Calculated properties

Experiment gives CdTe (F-43m) an electron affinity of 4.28 eV. Within WC, the CdTe(010) surface [Pbca] (9.2 Å thick film) is found to have an electron affinity of 3.71 eV.

the BaMg₂S₃(010) surface [Immm] (12.9 Å thick film) was studied in HSEsol, where its electron affinity equals 2.69 eV.

Within r2SCAN+SOC, the FrCuAs(110) surface [C2/m] (11.9 Å thick film) is found to have an electron affinity of 3.70 eV.

A 2D form of Ga₂SnI₆ [R3] (1 ML) was studied in rVV10, where its electron affinity equals 4.11 eV.

the hexagonal YH₃O₃(0001) surface (3.5 Å thick film) was studied in DFT-HSE06, where its electron affinity equals 1.05 eV.

Within DFT (LDA), a sheet of GaSe is found to have an electron affinity of 4.04 eV.

Within DFT-PBEsol, the (11-20) surface of HfTi2SiC4 [P3m1] (8.4 Å film) is found to have an electron affinity of 3.18 eV.

Within HISS, the (100) surface of KH2NiPO5 [Pmn21] (5.5 Å film) is found to have an electron affinity of 1.87 eV.

Within HSE06+D3(BJ), a 2D form of ordered Zr₀.₆Ti₀.₄S₂ [C2/m] (1 ML) is found to have an electron affinity of 5.38 eV.

Within mTASK, the (010) surface of IrSnSe [P21/c] (9.5 Å film) is found to have an electron affinity of 4.24 eV.

Within DFT-r2SCAN, the Ba₄SbTe₂Br(100) surface [I4/mmm] (3.4 Å thick film) is found to have an electron affinity of 1.84 eV.

the CuSnBiTe₃(010) surface [P2₁/m] (8.5 Å thick film) was studied in BEEF-vdW, where its electron affinity equals 4.11 eV.

the half-Heusler ZrPdGe(110) surface [F-43m] (10.8 Å thick film) was studied in DFT-r2SCAN, where its electron affinity equals 3.93 eV.

Within DFT-PBEsol, the CuIn₂AsSe₂(100) surface [I-4m2] (4.2 Å thick film) is found to have an electron affinity of 4.29 eV.

A neutral selenium vacancy (next to 1 Ga and 3 Rh) in a sheet of RhGaSe₃ (supercell of 20 atoms) was studied in DFT-r2SCAN (remark: doubtful), where its electron affinity equals 4.53 eV.

Within DFT-PBEsol, the La₃CuO₆(110) surface [P2/m] (12.6 Å thick film) is found to have an electron affinity of 4.53 eV.

Within r2SCAN+SOC, the Li₂UTe₃(010) surface [C2/m] (6.4 Å thick film) is found to have an electron affinity of 4.18 eV.

Within DFT-PBEsol, the Ga₅PAs₂Sb₂(010) surface [Cm] (8.2 Å thick film) is found to have an electron affinity of 4.03 eV.

Within r2SCAN+SOC, the (100) surface of Ba2Cu2Cd2S5 [C2/m] (19.9 Å film) is found to have an electron affinity of 2.30 eV.

the TiGeO₄(001) surface [P2₁/c] (4.9 Å thick film) was studied in PBEsol+U, where its electron affinity equals 4.21 eV.

Within HISS+SOC, a 2D form of SnZrBr₆ [C2/m] (2-layer-thick film) is found to have an electron affinity of 4.08 eV.

Within DFT-HSE06, the (101) surface of BaGd2PdO5 [P4/mbm] (6.5 Å film) is found to have an electron affinity of 2.46 eV.

Within HSE12, the MgTiIrAl(110) surface [F-43m] (4.4 Å thick film) is found to have an electron affinity of 3.88 eV.

Within mTASK, the BeZnS₂(010) surface [Pmc2₁] (18.8 Å thick film) is found to have an electron affinity of 1.53 eV.

the KLiS(100) surface [P4/nmm] (4.3 Å thick film) was studied in DFT-HSE06, where its electron affinity equals 0.96 eV.

The (11-20) surface of Rb2NaIrBr6 [P-3m1] (11.0 Å film) was studied in DFT-HSE06, where its electron affinity equals 3.28 eV.

The (110) surface of Pb2SSe [I41/amd] (6.4 Å film) was studied in TASK, where its electron affinity equals 3.66 eV.

the KLiO(010) surface [Cmce] (9.5 Å thick film) was studied in DFT-HSE06, where its electron affinity equals 1.73 eV.

Within MS1, the HgZn₂Te₃(100) surface [I-4m2] (6.6 Å thick film) is found to have an electron affinity of 3.74 eV.

the RbHS(11-20) surface [R3m] (15.5 Å thick film) was studied in optB86b-vdW, where its electron affinity equals 2.01 eV.

Within r2SCAN+D3(BJ), the In₅GaP₆(100) surface [C2] (6.2 Å thick film) is found to have an electron affinity of 4.36 eV.

Within DFT-r2SCAN, the ordered Cs₀.₅Na₂.₅Bi(11-20) surface [P3m1] (10.9 Å thick film) is found to have an electron affinity of 2.81 eV.